Calculated properties

ordered AlTeBr<sub>0.25</sub>Cl<sub>0.25</sub>I<sub>0.5</sub> in P1; MACE-MPA-0+D3(BJ) (machine-learned potential); heat of formation -0.77 eV/atom
Sc4PdAg3 in P4/mmm; DFT (PBEsol); heat of formation -0.45 eV/atom
Ge<sub>3</sub>As<sub>2</sub>P in C2/m; PET-OMat-S+D3(BJ) (machine-learned potential) (remark: doubtful: it relaxed to a cell whose proportions differ from the given one's by over 8%); heat of formation -0.01 eV/atom
ordered In<sub>0.8</sub>Ga<sub>0.2</sub>N in Imm2; SOGGA (remark: doubtful: it includes the strain energy of another functional's geometry); heat of formation -0.11 eV/atom
InCu<sub>3</sub>Ag in P-1; PET-OMat-S (machine-learned potential); heat of formation 0.04 eV/atom
AlCuSTe in Ama2; r2SCAN meta-GGA; heat of formation -0.59 eV/atom
SnRu<sub>5</sub>Ti<sub>4</sub> in P4/mmm; DFT (PBEsol); heat of formation -0.64 eV/atom
ordered Mg<sub>0.25</sub>Zn<sub>0.75</sub>Se<sub>0.25</sub>S<sub>0.25</sub>Te<sub>0.5</sub> in C2; r2SCAN meta-GGA; heat of formation -0.84 eV/atom
InGa2Te3 in C2/m; vdW-DF-cx (remark: doubtful: it includes the strain energy of another functional's geometry); heat of formation -0.30 eV/atom
SnNiPt<sub>3</sub>Pd<sub>3</sub> in Amm2; LAK (remark: doubtful: it includes the strain energy of another functional's geometry); heat of formation -0.14 eV/atom
Pd<sub>2</sub>Pt<sub>5</sub>Fe<sub>5</sub> in C2/m; r2SCAN meta-GGA (remark: doubtful: it includes the strain energy of another functional's geometry); heat of formation -0.21 eV/atom
PtAgCu2 in R-3m; DFT (PBEsol); heat of formation -0.01 eV/atom
Co2Pt4AuCu in P4mm; DFT (PBEsol); heat of formation -0.05 eV/atom
Zn<sub>2</sub>ScLa in P4/mmm; r2SCAN+SOC; heat of formation -0.35 eV/atom
GaRh<sub>2</sub>YSi in P4/nmm; HSE06 hybrid DFT (remark: doubtful: it includes the strain energy of another functional's geometry); heat of formation -1.18 eV/atom
Zn<sub>3</sub>AuCa in Cmcm; vdW-DF3-opt2 (remark: doubtful: it includes the strain energy of another functional's geometry); heat of formation -0.40 eV/atom
Pt<sub>3</sub>NiV<sub>2</sub>Si<sub>6</sub> in Fmm2; DFT (PBEsol); heat of formation -0.42 eV/atom
MnSn4Te5 in I4; MACE-MPA-0 (machine-learned potential); heat of formation -0.26 eV/atom
Cu4PdO8 in F-43m; WC (remark: doubtful: it includes the strain energy of another functional's geometry); heat of formation -0.21 eV/atom
ordered In<sub>0.5</sub>Ga<sub>0.5</sub>Se in P3m1; r2SCAN+D3(BJ); heat of formation -0.64 eV/atom
AlPt<sub>2</sub> in Pnma; r2SCAN meta-GGA; heat of formation -0.91 eV/atom; vs lab value: AlPt2 (Pmma): formation enthalpy -264 kJ/mol (quoted from the de Boer 1988 and Pretorius 1991 compilations)
NbVO<sub>4</sub> in C2/m; DFT-LDA (remark: doubtful: it includes the strain energy of another functional's geometry); heat of formation -2.88 eV/atom
MoLa<sub>2</sub>O<sub>6</sub> in I4<sub>1</sub>/acd; r2SCAN+rVV10 (remark: doubtful: it includes the strain energy of another functional's geometry); heat of formation -3.22 eV/atom
Pd<sub>3</sub>Ti<sub>3</sub>SiGe<sub>2</sub> in P-62m; r2SCAN meta-GGA; heat of formation -0.77 eV/atom